## monoclinic Y2RhSn (space group P21/m), (100) slab, slab thickness = 5.8 Å
r²SCAN results
computed band-gap energy: 0.00 eV

## tetragonal NbRu2Fe (space group P4/mmm), (110) slab, slab thickness = 6.6 Å
optB86b-vdW+SOC results
computed band-gap energy: 0.00 eV

## trigonal MgHf2Ni4Al (space group P-3m1), (10-10) slab, slab thickness = 3.6 Å
LDA results
computed band-gap energy: 0.00 eV

## tetragonal Ti2Rh3 (space group I4/mmm)
HSE06 results
computed band-gap energy: 0.00 eV

## La2AlSi (space group Pmc21), (010) surface, 12.1 Å film
r²SCAN results
computed band-gap energy: 0.00 eV

## Ag8Cu (space group R-3), (0001) surface, 13.8 Å film
HISS results
computed band-gap energy: 0.00 eV

## orthorhombic ordered Cs2PbCl2I0.5Br1.5 (space group Amm2)
r²SCAN results
computed band-gap energy: 2.93 eV

## RbMgMnCl6 (space group C2), (100) surface, 6.5 Å film
HSEsol results
computed band-gap energy: 2.15 eV

## orthorhombic V3B4 (space group Immm), (010) slab, slab thickness = 7.5 Å
r²SCAN results
computed band-gap energy: 0.00 eV

## InB4N5 (space group Cm)
vdW-DF-cx results
computed band-gap energy: 2.21 eV

## K2PdTe2 (space group Immm), (100) surface, 10.0 Å film
HSE06 results
computed band-gap energy: 0.00 eV

## rhombohedral ordered Cd0.25Zn0.75S (space group R3m), (11-20) slab, slab thickness = 9.6 Å
HSE06 results
computed band-gap energy: 3.22 eV
expt.: Cd0.25Zn0.75S (alloy, P63mc): band gap = 3.2 eV (film, optical absorption)

## trigonal ordered Sn0.25Si0.75O2 (space group P3)
HSE06 results
computed band-gap energy: 5.49 eV

## Rb2RhCo2S4 (space group Fmmm), (110) surface, 4.9 Å film
LDA results
remark: doubtful: the gap is so narrow that the bands may be crossed or inverted
computed band-gap energy: 0.04 eV

## monoclinic Ba5Bi2O2 (space group C2/m), (110) slab, slab thickness = 10.3 Å
HSE06 results
computed band-gap energy: 0.88 eV

## tetragonal V4Al3 (space group I4/mmm), (100) slab, slab thickness = 4.7 Å
HSE06 results
computed band-gap energy: 0.00 eV